Computed values

Formula, Space group, Case, Method, Result, expt.
C, "R-3m, no. 166", ε_biax = -1% in the (0001) plane, rev-vdW-DF2, E_strained − E_unstrained 7.299 meV per atom; direction-averaged in-plane stress σip (positive for tension) -12.83 GPa, -
VHfSe4, "C2/m, no. 12", -, PBE+D3(BJ), net spin moment 0.2 μ_B/atom, -
TiAgS2, "C2/m, no. 12", -, MACE-MPA-0 (machine-learned potential), arithmetic mean of the Voigt and Reuss shear moduli 26.60 GPa; E_VRH 68.60 GPa; maximum phonon frequency at Γ (simulation cell) 357.3 cm-1; Voigt-Reuss-Hill Poisson ratio ν_VRH 0.289; vL (polycrystal) 4.376 km s⁻¹; transverse acoustic velocity vT in polycrystalline form 2.382 km s⁻¹, -
Ga3AlO6, "R3, no. 146", ε_biax = +1.5% in the (0001) plane, HSE06@PBE, "calculated direct gap Eg,dir 4.427 eV", "Al0.5Ga1.5O3 (alloy, monoclinic beta, C2/m): band gap = 5.15 eV (film, XPS energy loss onset)"